DFT results

Q: What does SevenNet-0 (machine-learned potential) give for KH3Cu2S2O10 (C2/m)?
A: The frequency of the lowest Γ-point optical mode (negative values denote imaginary frequencies) is -414.6 cm^-1.

Q: What does HSE06+D3 give for C6H6BFO2 (P21/c)?
A: The average volume per atom is 9.6 Å3/atom.
In experiments on it, the volume is 9.74 Å³/atom (100 K, diffraction).

Q: What does DD-RSH-CAM give for Cs2SiCl5Br (I4mm)?
A: The computed direct band gap is 5.937 eV.

Q: What does LAK give for Y3C (R-3m)?
A: The DOS within ~0.2 eV of E_F is 1.111 states/eV per atom and the average Fermi velocity is 1.807 10⁵ m/s.

Q: What does DFT-HSE06 give for ZnVAlO4 (Imma) (ferromagnetic configuration)?
A: The maximum local spin moment is 1.870 μ_B.

Task: estimate the DFT-r2SCAN result for KMgPO4 (P21/c).
Answer: m_e* 0.52 m0

Q: What does GAM give for TaW7 (C2/m)?
A: The average volume per atom is 16.1 Å3/atom.

Q: What does DFT-PBEsol give for NaTaO3 (Pnma) (at 3 GPa)?
A: The m_e* is 1.39 m0.

Task: estimate the DFT-PBEsol result for TeS2 (P41212).
Answer: average volume per atom 25.1 Å3/atom

Q: What does DFT-r2SCAN give for BaSrAgBi (F-43m) (-1% biaxial strain in the (111) plane)?
A: The E_strain is 1.394 meV per atom and the half-trace of the in-plane stress tensor (compression negative) is -0.577 GPa.

Q: What does SOGGA give for Tl2FeSnTe4 (I-42m) (remark: doubtful: it includes the strain energy of another functional's geometry)?
A: The ΔE_f is -0.04 eV per atom.

Q: What does MACE-MPA-0 (machine-learned potential) give for LaNiNb2O7F (P4/mmm)?
A: The elastic stiffness c44 is 10.37 GPa and the ν_VRH is 0.375.

Q: What does HSE06+D3 give for C2N4O4Te3 (C2/c) (at p = 1.5 GPa)?
A: The computed direct band gap is 1.128 eV.

Q: What does HISS give for NiPtTe10 (C2/m) (under biaxial strain of +2% in the (001) plane, other dimensions fixed)?
A: The DOS within ~0.4 eV of E_F is 0.284 states/eV per atom.

Task: estimate the MACE-MPA-0 (machine-learned potential) result for MgSc2ZrO (P4/mmm).
Answer: bulk modulus 102 GPa

Q: What does PET-OMat-S (machine-learned potential) give for Ba2Zn7Cd (P-4m2) (remark: doubtful: it relaxed to a cell whose proportions differ from the given one's by over 8%)?
A: The ΔE_f is -0.20 eV per atom.

Task: estimate the DFT-HSE06 result for Sc3Cu2Cd (P4/mmm).
Answer: bulk modulus 81 GPa

Task: estimate the DFT-r2SCAN result for Ni8AuInSn2 (P3m1) (at p = 4 GPa).
Answer: unit-cell parameter a 4.143 Å, c 10.59 Å, density 10.74 g/cm3, average nearest-neighbor distance 2.507 Å, shortest In nearest-neighbour distance 2.650 Å and distance from indium to the furthest atom in its first coordination sphere 3.103 Å

Q: What does PET-MAD-S 1.6 (machine-learned potential) give for In3Ga2N2Sb3 (C2)?
A: The Voigt–Reuss–Hill shear modulus is 33.10 GPa, the Hill-averaged Young's modulus is 85.51 GPa, the ν_VRH is 0.292, the polycrystalline longitudinal sound velocity is 4.246 km s⁻¹, the transverse elastic wave velocity in the polycrystal is 2.303 km s⁻¹ and the elastic-constant Debye temperature T_D is 267.7 K.

Task: estimate the DFT (LDA) result for Ca4Mn3Zn (Pmm2) (at p = 4.5 GPa).
Answer: magnetic moment per atom 1.30 μB/atom

Task: estimate the DFT-HSE06 result for VIr4Pd3 (I4/mmm) (remark: without LO-TO splitting).
Answer: maximum zone-center phonon frequency (no LO-TO splitting) 262 cm^-1

Q: What does DFT-HSE06 give for Cd2Hg2Se3S (Pm)?
A: The average volume per atom is 28.4 Å3/atom.

Task: estimate the BEEF-vdW result for CoGe2 (Cmce) (+2% uniaxial strain parallel to [100]).
Answer: DOS within ~0.4 eV of E_F 0.462 states/eV per atom

Task: estimate the mTASK result for PbMg2Se2Te (Immm) (+2.25% uniaxial strain parallel to [001]).
Answer: direction-averaged hole mass m_h (harmonic mean) 0.150 m0

Q: What does DFT-PBEsol give for UCoAl (P-62m) ((0001) biaxial strain, ε = +1.5%)?
A: The (0001) out-of-plane strain is -1.409 %.

Task: estimate the DFT-PBEsol result for MnNi2Li (Fm-3m).
Answer: density 6.791 g/cm3, average nearest-neighbor distance 2.424 Å, unit-cell parameter a 5.597 Å and average Ni-site bond length (8 nearest neighbors) 2.424 Å

Task: estimate the DFT-PBEsol result for Mo2AlN (P63/mmc) (under biaxial strain of +2% in the (11-20) plane, other dimensions fixed).
Answer: DOS within ~0.2 eV of E_F 0.753 states/eV per atom, E_strain 14.96 meV per atom and half-trace of the in-plane stress tensor (compression negative) 9.589 GPa

Q: What does DFT-PBEsol give for MnFe3Pd3Ni (Pmm2)?
A: The average volume per atom is 12.8 Å3/atom.

Q: What does DFT-HSE06 give for CuV2O6 (P-1) (+2% uniaxial strain parallel to [001])?
A: The computed energy gap is 3.52 eV.

Q: What does DFT-r2SCAN give for ScTiTa2O8 (P2)?
A: The DOS within ~0.4 eV of E_F is 0.239 states/eV per atom, the spin polarization ratio near the Fermi energy is 98.20 % and the maximum local spin moment is 0.792 μ_B.

Task: estimate the mBJ result for CoNb2O6 (C2/m).
Answer: computed energy gap 3.30 eV

Task: estimate the DFT-HSE06 result for Mg2SnTe3 (P-3m1).
Answer: average volume per atom 28.3 Å3/atom